Crystal; Symmetry; System; Functional; Remark; Result; observed
Ir6Rh6TiAl3; Fmm2; -; PBEsol; -; incompressibility 278 GPa; -
beta′-lithium nickel phosphate; -; Ge on the P site (Ge_P), substitution level 1/6; mBEEF; doubtful: it includes the strain energy of another functional's geometry; ΔE_sub 4.8 eV; -
BaSrCdAs2; Cmc21; -; PBEsol; without LO-TO splitting; ω_max(Γ) 175 cm-1; -
monoclinic In₂Ga₂AlN₅; Cm; -; r2SCAN+SOC; doubtful: it includes the strain energy of another functional's geometry; ΔH_f -0.6 eV/atom; -
trigonal AlB₇P₆As₂; P3m1; neutral P vacancy (V_P) (site 3 of 6), 48-atom simulation cell, with respect to the elemental phases; PET-OMAD-S (machine-learned potential); -; formation enthalpy 5.8 eV; -
tetragonal SmPtSi; I4₁md; -; HSE06; -; "density of states within about 0.2 eV of the Fermi energy 0.683 states/eV per atom; spin polarization near the Fermi level 33.21 %; largest local spin magnetic moment μ_spin 5.227 Bohr magnetons"; -
scheelite-type SrMoO4; I41/a; Hf substituting for Sr, 1 in 4; PBEsol+SOC; doubtful: the moment doesn't fit the electron count, so bands are partly filled on this k-mesh; "total spin magnetic moment of the cell 0.886 Bohr magnetons; largest local spin magnetic moment μ_spin 0.563 Bohr magnetons; largest absolute orbital contribution to an atom's magnetic moment 0.020 Bohr magnetons"; -
tetragonal LaPt₂AlSi; P4/nmm; neutral Pt vacancy (V_Pt) (4-fold site), 40-atom simulation cell, with respect to the elemental phases; PBEsol; -; formation enthalpy 2.0 eV; -
tetragonal Ga₃Al₃P₄As₂; P4̄m2; In on the Ga site (In_Ga) (next to 4 As), substitution level 1/12; r²SCAN; -; "lattice parameter a 3.929 Å; c 16.63 Å; ⟨d_NN⟩ (dopant site, 4-fold coordination) 2.572 Å; relative change in mean atomic volume 0.957 %"; -
monoclinic MgCd₃Hg₃S₇; Cm; -; r²SCAN; -; "lattice parameter a 18.08 Å; lattice parameter b 4.155 Å; c 10.14 Å; conventional-cell β 112.0 degrees"; -
tetragonal V₈Co(110) slab; I4/mmm; thickness t = 18.5 Å; LDA; -; density of states within about 0.2 eV of the Fermi energy 1.185 states/eV per atom; -
In2Sb4S8ClF; Cm; -; SevenNet-0+D3(BJ) (machine-learned potential); -; incompressibility 32 GPa; -
rhombohedral YHfP₂(112̄0) slab; R3̄m; thickness t = 5.7 Å; PET-MAD-S 1.6 (machine-learned potential); -; γ_surf 1.7 J/m2; -
NiAs-type BaO; P63/mmc; Rb substituting for Ba, 1 in 18; PBEsol; -; "total spin magnetic moment of the cell 0.924 Bohr magnetons; largest local spin magnetic moment μ_spin 0.062 Bohr magnetons"; -
orthorhombic TlHgCl₃; Pnma; -; HSE06; -; theoretical direct band gap 3.636 eV; band gap 2.74 eV (single crystal, 292 K, optical absorption edge)
tetragonal LaIr₂Zn₂B; P4/mmm; -; LDA; -; density of states within about 0.4 eV of the Fermi energy 0.309 states/eV per atom; -